- Lu2ZnNi2 in Immm, orthorhombic: r²SCAN+SOC theoretical band gap 0.00 eV
- antiperovskite Ti3InN, -2.4% strain along the [001] axis, no transverse cell relaxation: LDA theoretical band gap 0.00 eV
- MgLa2CoO6 in R-3, +1.6% uniaxial strain along [0001], other dimensions held: SOGGA11 theoretical band gap 0.00 eV
- NbMo2Ni in R-3m, rhombohedral: HSEsol theoretical band gap 0.00 eV
- ordered K1.5Rb1.5H2F in C2, monoclinic: HSE06 theoretical band gap 4.58 eV
- Ca5Cd4Sn in P4/mmm, tetragonal: HSE06 theoretical band gap 0.00 eV
- MnRu2Ga in R-3m, rhombohedral, (10-10) plane strained biaxially by +1.5%, remaining dimensions unchanged: HSE12s theoretical band gap 0.00 eV
- K2AgAuTe2 in C2/m: HSE06 theoretical band gap 2.58 eV
- BaCu2O3 in Cmmm: PBEsol+DMFT theoretical band gap 1.05 eV
- LiBaOH in P4/nmm, tetragonal: SCAN theoretical band gap 2.74 eV
- ordered In0.5Ga0.5P0.5Sb0.5 in P222_1, orthorhombic, in the unit cell of InAlPSb: HSE06 theoretical band gap 0.44 eV
- OsO4 in I-42m, tetragonal, under 1 GPa pressure: HSE06+D3 theoretical band gap 4.47 eV
- ZrNbO4 in R-3m, rhombohedral: LAK theoretical band gap 0.00 eV
- Li2CdPbO4 in Imma, orthorhombic, ordered Imma structure with 62% unlike-atom pairs: MS0 theoretical band gap 0.00 eV
- C5H5Br5 in P21/c, at 2 GPa: PBEsol0 theoretical band gap 5.48 eV
- Pb4CdTe5 in I4/mmm, tetragonal, ε_biax = -2% in the (001) plane: PBEsol theoretical band gap 0.19 eV
- W2B in I4/mcm, tetragonal, under 6 GPa pressure: HISS+SOC theoretical band gap 0.00 eV [experiment: W2B (I4/mcm) at ambient pressure: band gap 0 eV (a metal, no gap)]
- Ge2Bi2Te5 in Cm: HSE12 theoretical band gap 0.49 eV
- CaMg5Se6 in C2/m, monoclinic, ε_biax = +1.6% in the (100) plane: HSE06 theoretical band gap 2.85 eV
- LuCuO2 in R-3m, rhombohedral, ε_[1-100] = -0.8%, uniaxial: HSE06 theoretical band gap 3.84 eV
- Ga4AlN2As3 in R3m, rhombohedral, under 10 GPa pressure: r²SCAN+rVV10 theoretical band gap 0.00 eV
- ZrNbSn2Se8 in Pm, monoclinic, in the unit cell of ZrNbSn2S8: HSE06+D3(BJ) theoretical band gap 0.00 eV
- TiPt2S5Se in Cm, monoclinic, +1.5% strain along the [100] axis, no transverse cell relaxation: HSE06+D3(BJ) theoretical band gap 1.36 eV
- MgAt2 in P-3m1, trigonal: HSE06+D3 theoretical band gap 3.24 eV
- MoIr3 in Cmcm, orthorhombic, in the unit cell of MnIr3: HISS theoretical band gap 0.00 eV
- CuHg2InS4 in Cm, monoclinic, (100) plane strained biaxially by -3.6%, remaining dimensions unchanged: HSE06 theoretical band gap 0.78 eV
- C6F15P in R-3, rhombohedral, under 1.5 GPa pressure: HSE06+D3 theoretical band gap 6.31 eV
- Al7P2As2Sb3 in R3m, rhombohedral: TASK theoretical band gap 1.26 eV
- GaAl2Se3 in C2/m, monoclinic: HSE06+D3 theoretical band gap 2.55 eV
- Al3B3N3SbP2 in P31m, trigonal, (0001) plane strained biaxially by +1.5%, remaining dimensions unchanged: GW (G0W0 from HSE06) theoretical band gap 1.70 eV
- Cs3K2AuBi2 in R-3m, rhombohedral, [0001], [11-20] shear strain component = +3.6%: GLLB-SC theoretical band gap 1.76 eV
- CrO in P4_2/mmc, tetragonal, (001) plane strained biaxially by -2.4%, remaining dimensions unchanged: r2SCAN theoretical band gap 1.38 eV